Simulation summary

Formula	Symmetry	System	Functional	Remark	Result	measured
Cr4Te5Se3	R3	-	SevenNet-0 (machine-learned potential)	-	Hill shear modulus 32.59 GPa; E_VRH 78.99 GPa; largest normal-mode wavenumber at the simulation cell's Brillouin-zone center 199.2 1/cm; CrSe2–CrTe2 mixing energy (Pa-3 endmembers as reference) 10.89 meV atom⁻¹; Poisson's ratio (Hill) 0.212; longitudinal wave speed c_L in a polycrystal 3.635 km s⁻¹	-
tetragonal BaZnCd3	No. 107	at the lattice parameters of BaZnIn3	hybrid DFT (HSE06)	-	calculated E_gap 0.00 eV	-
orthorhombic Ti4CN3	No. 47	-	DFT-PBEsol	-	lowest zone-center optical phonon frequency (negative if imaginary) 185.2 1/cm; λ 0.539; mean free path l_e of conduction electrons at 300 K 5.471 nm	-
orthorhombic BaPdBi2	No. 63	-	PET-MAD-S 1.6 (machine-learned potential)	-	lowest zone-center optical phonon frequency (negative if imaginary) 19.74 1/cm	-
monoclinic RhPt2Al2	No. 12	-	DFT (r2SCAN)	-	lattice parameter a 7.114 angstrom; unit-cell parameter b 4.105 angstrom; cell length c 5.148 angstrom; mass density 12.09 g/cm3; mean distance to the closest neighbouring atom 2.513 angstrom; average distance d_avg from Rh to the 6 nearest atoms 2.539 angstrom	-
CdAs2PbO6	R3	-	DFT-PBEsol	-	ΔH_f -1.07 eV/atom	-
hexagonal Zr3In	No. 194	-	HSE03	without LO-TO splitting	ω_max(Γ) 205 1/cm	-
trigonal ordered In0.5Al0.5N	No. 156	under uniaxial strain of +0.5% in the [0001] direction	PET-MAD-S 1.6 (machine-learned potential)	-	direction-averaged lattice contribution to the thermal conductivity at 300 K 98.25 W/(m·K); lattice thermal conductivity perpendicular to the c axis at 300 K 106.8 W/(m·K); c-axis component of the lattice thermal conductivity tensor at 300 K 81.08 W/(m·K); mean phonon thermal conductivity κ_ph at 300 K, excluding phonon-isotope scattering 99.32 W/(m·K)	-
monoclinic ordered SrZr0.5Ti0.5O3	No. 12	-	SevenNet-0 (machine-learned potential)	-	lowest zone-center optical phonon frequency (negative if imaginary) 52.54 1/cm	-
tetragonal Au8Al	No. 139	-	SevenNet-l3i5 (machine-learned potential)	-	ΔH_f -0.12 eV/atom	-
cubic TiNi2	No. 227	-	EAM (force field)	-	lowest zone-center optical phonon frequency (negative if imaginary) 84.50 1/cm	-
tetragonal SnMgSSe	No. 115	-	DFT (r2SCAN)	-	volume 29.8 Å3/atom	-
cubic Hf3MnO	No. 221	-	AM05	without LO-TO splitting	ω_max(Γ) 561 1/cm	-
triclinic CsRb3TlBr5	No. 1	-	DFT (r2SCAN)	doubtful	orientationally averaged effective hole mass (harmonic average) 1.433 mₑ	-
CoN	F-43m	at 12 GPa	DFT (r2SCAN)	-	lattice parameter a 4.158 angstrom; mass density 6.740 g/cm3; mean distance to the closest neighbouring atom 1.800 angstrom; minimum first-shell distance around N 1.800 angstrom; distance from nitrogen to the furthest atom in its first coordination sphere 1.800 angstrom; relative change in volume ΔV/V_0 -3.966 %	CoN (zincblende, F-43m) at ambient pressure: a = 4.297 Å
rhombohedral GaAl2B2As5	No. 160	-	MACE-MPA-0 (machine-learned potential)	-	volume 19.9 Å3/atom	-
RbCaSb	P4/nmm	-	hybrid DFT (HSE06)	-	ΔH_f -0.91 eV/atom	-
Nb3In	P4/mmm	-	hybrid DFT (HSE06)	doubtful	electronic DOS in a window of about ±0.2 eV centered on the Fermi energy 0.426 states/eV per atom; ⟨v_F⟩ 3.346 10⁵ m/s	-
HfIr3	Pm-3m	-	DFT (r2SCAN)	-	volume 15.3 Å3/atom	volume 15.23 Å³/atom (diffraction)
ZrPtS3Te	P3m1	-	r²SCAN+D3(BJ)	-	lattice parameter a 3.719 angstrom; cell length c 11.46 angstrom; mass density 6.174 g/cm3; mean distance to the closest neighbouring atom 2.542 angstrom	-
WInO4	Cmmm	+3% biaxial strain in the (001) plane	DFT (r2SCAN)	without LO-TO splitting	ω_max(Γ) 749 1/cm	-
orthorhombic CaZn	No. 63	-	hybrid DFT (HSE06)	-	lowest zone-center optical phonon frequency (negative if imaginary) 106.0 1/cm	-
cubic CsPN2	No. 227	-	DFT (r2SCAN)	doubtful	orientationally averaged effective hole mass (harmonic average) 0.699 mₑ	-
BiSbTi4O11	Cm	-	MACE-MPA-0 (machine-learned potential)	-	ΔH_f -2.69 eV/atom	-
rhombohedral ZrTi2Se6	No. 148	-	GFN1-xTB (tight binding)	doubtful: it relaxed to a cell whose proportions differ from the given one's by over 8%	electronic DOS in a window of about ±0.2 eV centered on the Fermi energy 1.717 states/eV per atom	-
tetragonal SiO2	No. 122	-	r²SCAN+D3(BJ)	-	ε(0) 3.8	SiO2 (amorphous): static permittivity 3.9 (298 K)
PdSnSeS2	C2/m	-	optB88-vdW	-	orientationally averaged effective hole mass (harmonic average) 1.241 mₑ; largest normal-mode wavenumber at the simulation cell's Brillouin-zone center 340.1 1/cm	-
orthorhombic Zr2ZnIn	No. 65	-	DFT (r2SCAN)	-	λ 0.389; mean free path l_e of conduction electrons at 300 K 5.962 nm	-
SrAl2B2O7	R32	-	SCAN	doubtful: it includes the strain energy of another functional's geometry	ΔH_f -3.15 eV/atom	-
cubic ScNi4In	No. 216	-	DFT-PBEsol	-	volume 13.1 Å3/atom	-
Pb3HgTe4	C2/m	-	GFN1-xTB (tight binding)	-	volume 29.5 Å3/atom	-
NbSiSe	P4/nmm	-	r²SCAN+D3(BJ)	-	electronic DOS in a window of about ±0.4 eV centered on the Fermi energy 0.413 states/eV per atom	-